{"formula": "D019 MoIr3", "xc": "PET-OMAD-S (machine-learned potential)", "volume [Å³ per atom]": 14, "experiment": "volume 14.29 Å³/atom (diffraction)"}
{"formula": "MnFe3CoPd2Ni", "sg": "C2/m", "xc": "DFT-PBEsol", "Fe–neighbour distance averaged over the 12 closest atoms [angstrom]": 2.584, "Mn–neighbour distance averaged over the 12 closest atoms [angstrom]": 2.584}
{"formula": "Pt4Cu5Al", "sg": "P-1", "case": "substitutional lithium impurity at the copper site (LiCu) (next to 2 Al, 6 Cu and 4 Pt), 1/15 substitution", "xc": "DFT-r2SCAN", "density of states within about 0.4 eV of the Fermi energy [states/eV per atom]": 0.351}
{"formula": "YScPt2(110)", "sg": "Fm-3m", "case": "t_film = 4.8 Å", "xc": "HSEsol", "electron work function [eV]": 3.1}
{"formula": "Cd4ZnTe5", "sg": "I-4", "case": "(100) surface, 20.2 Å film", "xc": "GAM", "remark": "doubtful: it includes the strain energy of another functional's geometry", "surface energy γ [J/m^2]": 0.4}
{"formula": "MgZrNi2Bi2(110)", "sg": "I-42d", "case": "t_film = 10.9 Å", "xc": "HSE12s", "remark": "doubtful: the gap is so narrow that the bands may be crossed or inverted", "theoretical band gap [eV]": 0.1}
{"formula": "Sc4RhPd2Au(10-10)", "sg": "R-3m", "case": "t_film = 6.7 Å", "xc": "DFT-PBEsol", "density of states within about 0.2 eV of the Fermi energy [states/eV per atom]": 0.739}
{"formula": "BeGeAs2", "sg": "I-42d", "xc": "mBJ", "electron effective mass [m_e]": 0.35}
{"formula": "In3Ga3PAs5", "sg": "Pm", "case": "neutral In-on-Ga antisite (site 2 of 3), 24-atom cell", "xc": "M06-HF", "theoretical maximum bandgap in the neighbourhood of the Fermi energy [eV]": 5.378, "theoretical gap between the highest occupied and lowest unoccupied levels [eV]": 5.378}
{"formula": "NiZn6", "sg": "Cmcm", "case": "Cd substituting for Zn (next to 2 Ni and 7 Zn), 1 in 24", "xc": "HISS", "density of states within about 0.4 eV of the Fermi energy [states/eV per atom]": 0.195}
{"formula": "ScIrCoIn", "sg": "F-43m", "case": "substitutional yttrium impurity at the scandium site (YSc), 1/8 substitution", "xc": "DFT-PBEsol", "a [angstrom]": 6.301, "average nearest-neighbor distance at the 8-coordinate dopant site [angstrom]": 2.784, "per-atom volume change ΔV/V0 [%]": 1.288}
{"formula": "HfTi5Si4", "sg": "P4/m", "xc": "MS2", "remark": "doubtful: it includes the strain energy of another functional's geometry", "formation energy per atom [eV per atom]": -0.7}